First-principles data

r2SCAN+rVV10 predicts that Ta2O5 (ditantalum pentoxide) (Cmmm) has a magnetic moment per atom of 0.00 μB per atom.

HSE06 predicts that WTa3SnBi3O16 (P-1) has a theoretical electronic band gap of 2.50 eV.

r2SCAN predicts that BaAgAl3 (I4mm) has a magnetic moment per atom of 0.00 μB per atom.

r2SCAN+U gives FeTi4Sn3O16 (Cmmm) a magnetic moment per atom of 0.00 μB per atom.

r2SCAN gives the dilute limit of O doping in Ti3InN2 (P6_3/mmc) a solution energy of O on the N site of -4.40 eV, a ΔH_sol(O on N site) at saturation of 0.53 eV and a relaxation volume of O on the N site of -0.3 Å3.

r2SCAN gives the (111) surface plane of SnY2Sb (Cmcm) a surface energy γ of 0.70 J m⁻².

G0W0 with spin-orbit coupling gives epsilon-gallium monoselenide a theoretical electronic band gap of 1.88 eV. When it is measured, the band gap is 2.0 eV (300 K).

r2SCAN predicts that La3AsS2 (I4/mmm) has a magnetic moment per atom of 0.00 μB per atom.

r2SCAN+rVV10 gives the (010) surface of TlIn2O3(OH)3 (Pmn21) an IE (semilocal DFT) of 7.32 eV and an E_vac − E_CBM (semilocal DFT) of 5.62 eV.

r2SCAN gives the (110) surface plane of Pt2NiFe (P4/mmm) a surface energy γ of 2.32 J m⁻².

r2SCAN predicts that Bi5Ir2O12 (C2/m) has a volume per atom of 14.5 A^3/atom.

r2SCAN gives AgGeTeO6 (C2) a shear modulus of 47 GPa and a Young's modulus of 125 GPa.

r2SCAN+rVV10 gives Nb2LiS4 (C2/m) a formation energy per atom of -1.33 eV atom⁻¹.

r2SCAN+rVV10 gives Ru2BaSb2 (I4/mmm) a volume per atom of 24.1 A^3/atom.

rev-vdW-DF2 predicts that Nb3Te4Se2 (C2/m) has a volume per atom of 24.9 A^3/atom.

r2SCAN+rVV10 predicts that Ta2Cs2Te3Se3 (P3m1) has a volume per atom of 33.5 A^3/atom.

r2SCAN predicts that Ga2ZnZr (I4/mmm) has a B0 of 106 GPa.

r2SCAN gives the (331) surface of LiScPt2 (Fm-3m) a surface energy γ of 1.43 J m⁻².

r2SCAN+rVV10 predicts that MgBe3Te4 (I-42m) has a D_calc of 4.68 g/cm^3, an energy above the convex hull of competing phases of 49 meV/atom and a cohesive energy of the solid of 3.49 eV atom⁻¹.

r2SCAN predicts that Pd2RhSr2BaB3N3 (P-4m2) has a volume per atom of 15.1 A^3/atom.

r2SCAN predicts that RhMnSb (F-43m) has a B0 of 122 GPa.

r2SCAN gives inverse Heusler GaNiFe2 a volume per atom of 11.7 A^3/atom. Experiment gives GaNiFe2 (Fm-3m) a volume of 12.07 Å³/atom (diffraction).

r2SCAN+rVV10 gives Na2Si4O9 (Ccc2) a volume per atom of 13.9 A^3/atom.

PBEsol predicts that Ti4V2Ga2Ge4C3 (C2/c) has a D_calc of 6.16 g/cm^3, an energy above the convex hull of competing phases of 22 meV/atom and a density of states at the Fermi level of 0.30 per eV per atom.

r2SCAN+rVV10 predicts that NdTlS2 (R-3m) has a B0 of 49 GPa.

r2SCAN+rVV10 gives Bi3LiO3SICl (P2_1/m) a formation energy per atom of -1.28 eV atom⁻¹.

r2SCAN gives the (241) surface plane of Nb3BiNa11KO16 (Cm) (remark: may be polar) a surface energy γ of 0.82 J m⁻².

r2SCAN+D4 predicts that AlTeO4H (P2_1/m) has a shear modulus of 46 GPa and a Young's modulus of 108 GPa.

r2SCAN+U (on a learned potential's structures, which DFT didn't relax again where its forces were small, with any size correction from that potential's own relaxations) predicts that Sc2Cu2O5 (Pna2_1) (remark: here with no correction for the supercell's size) has an activation barrier for oxygen vacancy migration in three dimensions of 2.23 eV.

a learned potential, on slabs that it relaxed and DFT didn't gives Nb5Si3P (P6_3/mcm) (face: (0 0 1)) a ⟨γ⟩_Wulff (MLIP-relaxed slabs, not DFT-relaxed) of 2.19 J m⁻², a fractional contribution of the dominant facet family to the Wulff surface area, using MLFF-relaxed rather than DFT-relaxed slabs of 35 %, a flatness of the equilibrium crystal shape from slabs relaxed with a machine-learning potential rather than DFT of 1.19, an equilibrium morphology elongation (slabs optimised with an ML potential, not with DFT) of 1, an equilibrium morphology sphericity (slabs optimised by ML potential, not by DFT) of 0.97 and a relative area of the {001} form in the equilibrium morphology (slabs optimised with a machine-learning force field, not by DFT) of 0.00 %.

r2SCAN+U gives TiCrO3 (P-1) a formation energy per atom of -2.75 eV atom⁻¹.

r2SCAN+rVV10, from the elastic constants predicts that Rh6Pt3Se16 (P2/m) has a longitudinal elastic wave velocity of the polycrystalline aggregate of 3.80 km s⁻¹, a vt (polycrystal) of 2.05 km s⁻¹ and an elastic Debye temperature of 246 K.